DFT results

Formula & Symmetry & Method & Result & measured \\
\hline
double perovskite Ba$_2$TmNbO$_6$ & - & PBE & E$_{form}$ -3.13 eV per atom & - \\
KNb3O2N4 & C2/c & r2SCAN+rVV10 & theoretical density 4.63 g/cm^3; E$_{hull}$ (compound itself excluded from the hull) 55 meV/atom; E$_{coh}$ 6.25 eV per atom & - \\
Y3ScO6 & R-3 & PBE & theoretical direct band gap 4.60 eV & - \\
zavaritskite (BiOF) & - & HSE06 & theoretical band-gap energy 4.50 eV & optical gap 3.67 eV (from a Tauc plot for an indirect gap, at an unstated temperature, by diffuse reflectance, on a powder) \\